Simulation summary

Compound & Symmetry & experimental value & Method & Remark & Result \\
\hline
Ba3Er2P4S16 & Pbcn, orthorhombic & a = 19.078, b = 10.241, c = 12.568 Å (293 K, diffraction, on the paper's own axes) & optB86b-vdW & - & lattice constant a 19.001 Å; lattice constant b 10.200 Å; lattice constant c 12.548 Å \\
rock salt EuS & - & zone-centre TO phonon = 178.4 cm⁻¹ (cubic, IR measurement) & r2SCAN+D4 & without LO-TO splitting & highest zone-center phonon 201 cm-1 \\
orthorhombic GeS & - & a = 10.47, b = 3.64, c = 4.3 Å (295 K, on the paper's own axes) & vdW-DF-cx & - & lattice constant a 10.380 Å; lattice constant b 3.669 Å; lattice constant c 4.195 Å \\
KBH4 & P4_2/nmc, tetragonal & KBH4 (Fm-3m): formation enthalpy = -227.4 kJ/mol, or -0.3928 eV/atom (298 K) & revPBE+D3 & - & formation energy -0.41 eV/atom \\